First-principles data

Si₆As₅P, ultrathin sheet / PBEsol (remark: doubtful: the k-mesh, or the interpolation on it, may be too coarse) / unit-cell parameter a 3.672 Å / unit-cell parameter b 20.83 Å
InAlN2 [Cm], under +1% of biaxial strain in the (10-10) plane (on the ordered crystal's own axes) / PBEsol / unit-cell parameter a 5.674 Å / unit-cell parameter b 3.340 Å / c lattice constant 5.503 Å
LuRbSe₂ [R-3m, rhombohedral], cesium dopant on a rubidium site, 1 in 7 / PBE / unit-cell parameter a 4.169 Å / c lattice constant 24.12 Å / mean distance between the dopant and its 6 nearest neighbours 3.490 Å / volume change per atom 0.984 %
cuprite (Cu₂O), cobalt dopant on a copper site, 1 in 16 / PBE / unit-cell parameter a 4.307 Å / mean distance between the dopant and its 2 nearest neighbours 1.839 Å / volume change per atom -0.149 %
In₃NPAs [Imm2, orthorhombic] / PBEsol / unit-cell parameter a 4.010 Å / unit-cell parameter b 4.014 Å / c lattice constant 16.74 Å
KYS2 [R-3m], Cl substituting for S, 1 in 26 / r2SCAN / unit-cell parameter a 4.038 Å / c lattice constant 21.94 Å / mean distance between the dopant and its 3 nearest neighbours 2.935 Å / volume change per atom -0.259 %
BN [P-6m2, hexagonal] / r²SCAN+rVV10 / unit-cell parameter a 2.502 Å / c lattice constant 6.449 Å / density ρ 2.357 g cm⁻³ / mean distance to the closest neighbouring atom 1.445 Å / mean interlayer spacing ⟨d⟩ 3.224 Å [experimental value: a = 2.504, c = 6.661 Å (α, hexagonal); BN (cubic, zincblende, F-43m): density 3.48 g/cm³ (theoretical density)]
LiNH₂O₃ [P2₁/c, monoclinic] / rev-vdW-DF2 / unit-cell parameter a 3.289 Å / unit-cell parameter b 14.17 Å / c lattice constant 6.437 Å / density ρ 1.660 g cm⁻³ / mean distance to the closest neighbouring atom 1.257 Å / angle between the a and c axes of the conventional cell 108.8 degrees [experimental value: a = 3.339, b = 14.298, c = 6.396 Å (295 K, diffraction, on the paper's own axes); LiNH2O3 (phase not stated): density 1.615 g/cm³ (273 K)]
Ge₇Si₃ [Cm, monoclinic], boron dopant on a silicon site (site 1 of 3), 1 in 9 / PBEsol / unit-cell parameter a 6.792 Å / unit-cell parameter b 3.922 Å / c lattice constant 16.22 Å / mean distance between the dopant and its 4 nearest neighbours 2.133 Å / volume change per atom -2.840 %
CoMn [Pm-3m, cubic] / PBEsol / unit-cell parameter a 2.809 Å / density ρ 8.536 g cm⁻³ / mean distance to the closest neighbouring atom 2.432 Å / minimum interatomic distance 2.432 Å
A15 GaNb₃, silicon dopant on a gallium site, 1 in 8 / PBEsol / unit-cell parameter a 5.109 Å / mean distance between the dopant and its 12 nearest neighbours 2.815 Å / volume change per atom -0.374 %
MgSi₂ [R-3m, rhombohedral] / PBEsol / unit-cell parameter a 3.717 Å / c lattice constant 14.27 Å